Computed values

Formula & Symmetry & Case & Functional & Result & measured \\
\hline
Sr2PtGa & R3m & - & optB86b-vdW & volume per atom 32.8 Å³/atom & - \\
Co5Si2B & I4/mcm & - & r²SCAN & theoretical density 7.56 g/cc; signed distance to the hull of all other phases (positive above) 27 meV atom⁻¹; atomization energy per atom 5.19 eV atom⁻¹; Fermi-level density of states 0.46 per eV per atom & - \\
Sc4Se3S & Pm-3m & - & r²SCAN & shear modulus 48 GPa; Young's modulus E 124 GPa & - \\
Y6RuSe5 & C2/m & (010) surface & r²SCAN & vacuum work function 2.80 eV & - \\
Fe5B2 & Cmmm & - & r²SCAN & volume per atom 9.7 Å³/atom & - \\
Ga3O3N & R-3m & - & r2SCAN+rVV10 with independent particles and HSE06's gap, at long wavelengths & long-wavelength birefringence in the independent-particle approximation 0.032; long-wavelength refractive index (IPA) 2.01 & - \\
Hf5Sn3C & P63/mcm & - & r²SCAN & shear modulus 78 GPa; Young's modulus E 196 GPa & - \\
Li2S2 & P42/mnm & - & r²SCAN & theoretical density 1.67 g/cc; signed distance to the hull of all other phases (positive above) 50 meV atom⁻¹; atomization energy per atom 3.35 eV atom⁻¹ & - \\
Lu4Hf3O12(01-2) surface & P-1 & - & r²SCAN & surface formation energy 1.10 J/m2 & - \\
stannite CuZn2InSe4 & - & - & Kwant, on bands from HSE06 with spin-orbit coupling & peak tunnelling current density under forward bias 4.03 log₁₀ of A/cm²; tunneling resistance-area product (RA) at zero bias -5.4 log₁₀ of Ω cm²; tunnelling current at a reverse bias of 0.3 V 5.4 log₁₀ of A/cm² & - \\
Zr2Fe3Ge & P6_3/mmc & - & r²SCAN & K0 135 GPa & - \\
Sc3ZrN3 & I-43m & - & r²SCAN & theoretical density 4.76 g/cc; signed distance to the hull of all other phases (positive above) 51 meV atom⁻¹; atomization energy per atom 6.42 eV atom⁻¹; Fermi-level density of states 0.35 per eV per atom & - \\
L12 Fe3Al & Pm-3m & - & PBEsol & average phonon-limited current spin polarization 47 %; largest phonon-limited transport spin polarisation along any direction 47 %; magnitude of the mean phonon-limited current spin polarization 47 %; phonon-limited resistivity along the most conductive direction at room temperature 19.47 μΩ cm & - \\
CuMnVO4 & Cmcm & temperature: 300, grain: 50 & Boltzmann equation in PET-OMat, on a structure that the potential relaxed and DFT didn't & average fractional linewidth Γ/ω at room temperature from the phonon BTE with an ML potential 25.16 % & - \\
ScFe2 & Fd-3m & - & r²SCAN & highest magnetic moment on any atom 2.46 μ_B; spontaneous magnetization 0.89 T; modulus of the electron spin polarization P(EF) 31 %; energy by which FM order is favored over the best competing order 151 meV per magnetic atom & ScFe2 (P63/mmc): net moment 0.773 μB/atom (at 4 K, from magnetisation isotherms, on a powder) \\
olivine-type Mg2SnS4 & - & - & the Bethe-Salpeter equation (on r2SCAN's bands) & BSE-calculated electron–hole binding energy of the lowest-lying spin-singlet exciton 0.305 eV; polarization-maximized oscillator strength of the lowest bright excitonic transition 0.9 per nm³; total oscillator strength of the lowest bright exciton 0.30 per nm³; energy of the first non-dark singlet exciton relative to the lowest singlet 36 meV; splitting between the lowest singlet and the lowest bright exciton 36 meV & - \\
Lu2HgO4 & C2/m & - & HSE06 & lattice thermal conductivity κa at room temperature (Boltzmann transport, HSE06 hybrid functional) 3.85 W m⁻¹ K⁻¹; lattice thermal conductivity along the b axis at room temperature from the Boltzmann transport equation with HSE06 3.30 W m⁻¹ K⁻¹; lattice part of the thermal conductivity parallel to c at room temperature (Boltzmann transport theory, HSE06 hybrid DFT) 3.47 W m⁻¹ K⁻¹; phonon MFP at 50% of cumulative κL at room temperature from the HSE06 Boltzmann transport equation 25.9 nm; isotopically pure mean κL at room temperature (HSE06, BTE) 3.36 W m⁻¹ K⁻¹; fraction of the scattering of heat-carrying phonons arising from four-phonon (4ph) processes in an HSE06 Boltzmann transport calculation at room temperature 18.0 % & - \\
Na2ThF6 & P321 & gap: HSE06, wavelength: 150, thickness: 500 & r²SCAN & theoretical Kane energy parameter of the lowest vertical band-to-band transition 0.00 eV & - \\
Pd5CuIn2(100) surface & P4/mmm & - & r²SCAN & surface formation energy 1.45 J/m2 & - \\
KSnO2 & P21/c & - & HSE06 & theoretical electronic band gap 3.44 eV & - \\
ThRu3B2 & P6/mmm & - & r²SCAN & heat of formation -0.55 eV atom⁻¹ & - \\
PbLu2Te4 & P2/m & temperature: 600, carriers: electrons, doping: 19 & r2SCAN's bands with HSE06's correction to the gap (with spin-orbit coupling) & theoretical electronic band gap Eg with SOC included 1.18 eV & - \\
Pd6Te & R-3m & (10-17) surface & r²SCAN & vacuum work function 4.86 eV & - \\
Li2Tl2GeTe4 & Fmm2 & - & r2SCAN+rVV10 & frequency of the lowest-lying optic mode at the zone centre 25 cm⁻¹; maximum zone-center phonon frequency with LO-TO splitting 388 cm⁻¹ & - \\